Calculated properties

| Compound | Space group | Case | Method | Average volume per atom [Å^3/atom] | experiment |
|---|---|---|---|---|---|
| tetragonal Ca2SnO4 | I4/mmm | - | rigid-ion Morse (force field) | 13.7 | Ca2SnO4 (Pbam): volume = 13.02 Å³/atom (diffraction) |
| triclinic BeZnPb2As4 | P1 | - | DFT (r2SCAN) | 25.0 | - |
| triclinic ZnCd4S4Se | P1 | uniaxial strain ε = -0.5% along [010] | Stillinger-Weber (force field) | 24.3 | - |
| ZrSc5AlAs2 | Amm2 | - | DFT (PBEsol) | 20.2 | - |
| trigonal Ge3Si2C | P3m1 | 2 GPa | MACE-MPA-0 (machine-learned potential) | 18.0 | - |
| trigonal CdZn5S5Se | P3m1 | - | hybrid DFT (HSE06) | 21.4 | - |
| L10 PtV | - | - | PET-OMat-S (machine-learned potential) | 14.3 | volume = 14.08 Å³/atom (diffraction) |
| orthorhombic AgNiCuAl | Pmmm | - | DFT (r2SCAN) | 13.1 | - |